According to r2SCAN, alpha-magnesium pyrovanadate (ε_[010] = -2%, uniaxial) has an atomic volume of 11.6 Å³/atom. In the lab, unstrained Mg2V2O7 (P21/c) shows a volume of 11.74 Å³/atom (diffraction).